silver thallium vanadium fluoride AgTlVF₆ [F4̄3m], -1.5% (111) biaxial strain | r2SCAN | magnetization M 0.11 Bohr magnetons per atom
thallium manganese fluoride [Pm3̄m], -2% [001] uniaxial strain | mBJ | magnetization M 0.00 Bohr magnetons per atom
C₁₀H₂₄N₂NiO₆ [C2], at 3 GPa | HISS | magnetization M 0.05 Bohr magnetons per atom
intermetallic MnCu₂Zn [P4/mmm], (001) plane strained biaxially by -1.5%, remaining dimensions unchanged | PBEsol | magnetization M 0.00 Bohr magnetons per atom
Cs2TlCrF6 [Fm-3m] | r2SCAN | magnetization M 0.30 Bohr magnetons per atom
intermetallic FeNi₃ [P4/mmm], lattice parameters set to FePt₃ values | r2SCAN (remark: doubtful) | magnetization M 0.24 Bohr magnetons per atom [experiment: unstrained FeNi3 (Pm-3m): saturation moment per atom 1.183 μB (magnetic induction)]
intermetallic CoCu [Pm3̄m], at 10 GPa | PBEsol | magnetization M 0.71 Bohr magnetons per atom
intermetallic CrNi₆Al [P4/mmm] | MS0 | magnetization M 0.52 Bohr magnetons per atom
uranium rhodium silicide URh₂Si₂ [I4/mmm] | PBEsol+SOC | magnetization M 0.00 Bohr magnetons per atom
iron aluminum germanide Fe₆AlGe [P6̄m2], ferromagnetic | PBEsol+SOC | magnetization M 1.55 Bohr magnetons per atom
Sb₂RuFeO₆ [P4/mmm] | r2SCAN | magnetization M 0.63 Bohr magnetons per atom
L21 AlCo₂Nb | PBEsol (remark: doubtful: the smearing may have much effect on the result) | magnetization M 0.50 Bohr magnetons per atom [experiment: saturation moment per atom 0.338 μB (L2_1)]
rubidium uranium bromide Rb₂UBr₆ [Fm3̄m], +1.5% (001) biaxial strain | PBEsol | magnetization M 0.22 Bohr magnetons per atom
intermetallic WNiCoCu [F4̄3m] | WC (remark: doubtful) | magnetization M 0.26 Bohr magnetons per atom
intermetallic CrAu₃ [P6₃/mmc], moments aligned ↑↑↓↓ | optB86b-vdW | magnetization M 0.00 Bohr magnetons per atom
rubidium sodium samarium chloride Rb₂NaSmCl₆ [Fm3̄m] | PBEsol | magnetization M 0.50 Bohr magnetons per atom